crystal  space group  system  method  remark  result  lab value
TlAuS2  P4/mbm  Ga_{Tl}, 1 in 8  LC-ωPBE  -  calculated maximum bandgap in the neighbourhood of the Fermi energy 4.784 eV; calculated HOMO-LUMO gap 4.784 eV  -
GaCuBr4  I-4  Cl_{Br}, 1 in 20  hybrid DFT (HSE06)  -  calculated maximum bandgap in the neighbourhood of the Fermi energy 3.518 eV; calculated HOMO-LUMO gap 3.518 eV  -
ordered GeSb2Se1.5Te2.5  Cm  As_{Te} (site 5 of 5), 1 in 15  r²SCAN+rVV10  -  calculated maximum bandgap in the neighbourhood of the Fermi energy 0.316 eV; calculated HOMO-LUMO gap 0.000 eV  -
ordered In0.5Al0.5P0.25Sb0.75  Pm  neutral Al_{P}, 32-atom cell  MS1  -  calculated maximum bandgap in the neighbourhood of the Fermi energy 0.325 eV; calculated HOMO-LUMO gap 0.000 eV  -
AgSbO3  C2/m  As_{Sb}, 1 in 6  hybrid DFT (HSE06)  -  calculated maximum bandgap in the neighbourhood of the Fermi energy 1.925 eV; calculated HOMO-LUMO gap 1.925 eV  undoped AgSbO3 (ilmenite, R-3): band gap 2.5 eV (ceramic, 300 K, spectroscopic ellipsometry)
ordered CdSe0.5Te0.5  Pm  neutral Cu_{i}, 24-atom cell  hybrid DFT (HSE06)  -  calculated maximum bandgap in the neighbourhood of the Fermi energy 0.825 eV; calculated HOMO-LUMO gap 0.000 eV  -
Ag3AsO4  P-1  Se_{O} (2-fold site), 1 in 16  hybrid DFT (HSE06)  -  calculated maximum bandgap in the neighbourhood of the Fermi energy 1.246 eV; calculated HOMO-LUMO gap 1.246 eV  undoped Ag3AsO4 (P-43n): band gap 1.6 eV (powder)
K3OBr  P4/mbm  neutral V_{K} (10-fold site), 30-atom cell  DFT (r2SCAN)  -  calculated maximum bandgap in the neighbourhood of the Fermi energy 1.536 eV; calculated HOMO-LUMO gap 0.000 eV  -
alpha-NiMoO4  C2/m  Ta substituting for Ni (site 1 of 2), 1 in 4  hybrid DFT (HSE06)  -  calculated maximum bandgap in the neighbourhood of the Fermi energy 1.074 eV; calculated HOMO-LUMO gap 0.873 eV; net spin magnetisation per cell 7 μB; maximum site-projected spin moment 1.732 μB  undoped NiMoO4 (C2/m): band gap 2.0 eV
SnPdScLi  F-43m  neutral Sc_{Li}, 32-atom cell  TM  doubtful: the moment doesn't fit the electron count, so bands are partly filled on this k-mesh  calculated maximum bandgap in the neighbourhood of the Fermi energy 0.376 eV; calculated HOMO-LUMO gap 0.000 eV  -
Li3H3N2  Pm  neutral N_{i}, 32-atom cell  r²SCANh  -  calculated maximum bandgap in the neighbourhood of the Fermi energy 2.286 eV; calculated HOMO-LUMO gap 2.286 eV; net spin magnetisation per cell 1 μB; maximum site-projected spin moment 0.388 μB  -
ordered Sn0.5Ge0.5S0.5Se1.5  P3m1  In_{Ge} (next to 6 Se), 1 in 6  r²SCAN+D3(BJ)  -  calculated maximum bandgap in the neighbourhood of the Fermi energy 0.201 eV; calculated HOMO-LUMO gap 0.000 eV  -
ordered LiBr0.5I0.5  Cm  -  DFT (r2SCAN)  -  calculated maximum bandgap in the neighbourhood of the Fermi energy 4.875 eV; calculated HOMO-LUMO gap 4.875 eV  -
alpha′-Ga2S3  Cc  Sb_{Ga} (site 1 of 2), 1 in 24  PBEsol+D3  -  calculated maximum bandgap in the neighbourhood of the Fermi energy 1.540 eV; calculated HOMO-LUMO gap 1.540 eV  undoped Ga2S3 (Cc): band gap 2.8 eV
Al2SrTe4  I422  neutral V_{Sr}, 28-atom cell  DFT (r2SCAN)  -  calculated maximum bandgap in the neighbourhood of the Fermi energy 1.904 eV; calculated HOMO-LUMO gap 0.000 eV  -
ordered Mg0.125Cd0.125Zn0.75S  P-42m  Bi_{Zn} (site 1 of 3), 1 in 12  DFT (PBEsol)  doubtful: the moment doesn't fit the electron count, so bands are partly filled on this k-mesh  calculated maximum bandgap in the neighbourhood of the Fermi energy 1.452 eV; calculated HOMO-LUMO gap 0.000 eV  -
Pb3O4  Pbam  Se_{O} (4-fold site), 1 in 16  hybrid DFT (HSE06)  -  calculated maximum bandgap in the neighbourhood of the Fermi energy 2.035 eV; calculated HOMO-LUMO gap 2.035 eV  undoped Pb3O4 (P42/mbc): band gap 2.1 eV (diffuse reflectance spectroscopy)
MgAgAs-type PtTiGe  -  Pd_{Ge}, 1 in 8  hybrid DFT (HSE06)  -  calculated maximum bandgap in the neighbourhood of the Fermi energy 0.648 eV; calculated HOMO-LUMO gap 0.000 eV  -
IrLiK3O4  C2/c  neutral V_{K} (4-fold site), 36-atom cell  DFT (r2SCAN)  -  calculated maximum bandgap in the neighbourhood of the Fermi energy 0.834 eV; calculated HOMO-LUMO gap 0.000 eV  -
ordered Hf0.25Ti0.75O2  Cm  neutral Hf_{Ti} (site 3 of 3), 36-atom cell  hybrid DFT (HSE06)  -  calculated maximum bandgap in the neighbourhood of the Fermi energy 3.986 eV; calculated HOMO-LUMO gap 3.986 eV  -
AgLaSrSeTe2  Cmcm  -  DSH  -  calculated maximum bandgap in the neighbourhood of the Fermi energy 1.929 eV; calculated HOMO-LUMO gap 1.929 eV  -
2H-AlCuO2  -  Ru_{Al}, 12.5% Ru  hybrid DFT (HSE06)  doubtful  calculated maximum bandgap in the neighbourhood of the Fermi energy 1.853 eV  -
CuBiO2  Immm  S substituting for O, 1 in 16  r²SCAN+rVV10  -  calculated maximum bandgap in the neighbourhood of the Fermi energy 0.882 eV; calculated HOMO-LUMO gap 0.882 eV  -
Mg3Nb6O11  P-3m1  Co substituting for Nb, 1 in 12  DD-r²SCANH  -  calculated maximum bandgap in the neighbourhood of the Fermi energy 1.076 eV; calculated HOMO-LUMO gap 1.076 eV; net spin magnetisation per cell 2 μB; maximum site-projected spin moment 2.214 μB  -